Computed values

NiAlO3 (space group R-3) | PBEsol | lowest Γ-point phonon frequency excluding acoustic modes (imaginary reported as negative) 254.6 1/cm
LaPd2Ga (space group P63/mmc), fixed ScPd2Ga cell | LDA | DOS near E_F (about ±0.2 eV) 0.445 states/eV per atom
Sc3Hf2AlRh6 (space group Immm), -3.6% equibiaxial strain in (010), other strain components zero | PBEsol | DOS near E_F (about ±0.4 eV) 0.587 states/eV per atom | elastic strain energy 50.30 meV atom⁻¹ | average in-plane stress (tensile positive) -14.95 GPa
1T-PdSe2 (space group P-3m1), at 20 GPa | HSE12s | lowest Γ-point phonon frequency excluding acoustic modes (imaginary reported as negative) 108.7 1/cm
Ta8MnMo (space group P-1) | MACE-MPA-0 (machine-learned potential) (remark: without LO-TO splitting) | highest optical phonon frequency at Γ 230 1/cm
Ag2O3 (space group Fdd2), +3% strain applied along the [001] axis | SevenNet-l3i5+D3(BJ) (machine-learned potential) | atomic volume 12.9 Å³/atom [expt.: unstrained Ag2O3 (Fdd2): volume 12.36 Å³/atom (diffraction)]
BaIrGeO6 (space group P312) | r²SCAN (remark: not the ground state) | total magnetic moment per atom 0.33 μB per atom
InScAl3N5 (space group R3m), -2.4% strain applied along the [0001] axis | r²SCAN | lowest Γ-point phonon frequency excluding acoustic modes (imaginary reported as negative) 69.84 1/cm | ⟨ε_∞⟩ 5.211 | n_avg (long-wavelength limit, mean over directions) 2.283 | birefringence (n_e − n_o) -0.051
NaAg4Br5 (space group I4/mmm), fixed NaAg4Cl5 cell | r2SCAN+D3(BJ)-ATM | ⟨ε_∞⟩ 5.087 | n_avg (long-wavelength limit, mean over directions) 2.255 | birefringence (n_e − n_o) -0.035
PrAlO3 (space group R-3c) | PBEsol+U | DOS near E_F (about ±0.2 eV) 0.872 states/eV per atom | spin polarization ratio near the Fermi energy 100 % | largest single-site spin moment (m_max) 1.962 μB
AgBO2 (space group I-42d) | PBEsol | electron effective mass 0.49 m_e
Co4CuAgAl2 (space group Cmmm), +4.5% equibiaxial strain in (001), other strain components zero | r²SCAN | DOS near E_F (about ±0.2 eV) 0.415 states/eV per atom | spin polarization ratio near the Fermi energy -17.87 % | largest single-site spin moment (m_max) 1.722 μB | elastic strain energy 50.43 meV atom⁻¹ | average in-plane stress (tensile positive) 12.70 GPa
Hf3Se2 (space group I4/mmm), +1% strain applied along the [110] axis | HSE06+D3(BJ) | lowest Γ-point phonon frequency excluding acoustic modes (imaginary reported as negative) 81.31 1/cm
PtRh2Cu (space group Cmmm) | HSE06 | formation enthalpy 0.01 eV/atom
Sn2PbSi5 (space group P-42m), -1.5% uniaxial strain along [001] | PET-MAD-S 1.6 (machine-learned potential) | lowest Γ-point phonon frequency excluding acoustic modes (imaginary reported as negative) 56.73 1/cm
NaMoTl2F6 (space group Fm-3m), -1% equibiaxial strain in (111) | PBEsol | atomic volume 15.7 Å³/atom [expt.: unstrained NaMoTl2F6 (Fm-3m): volume 16.17 Å³/atom (diffraction)]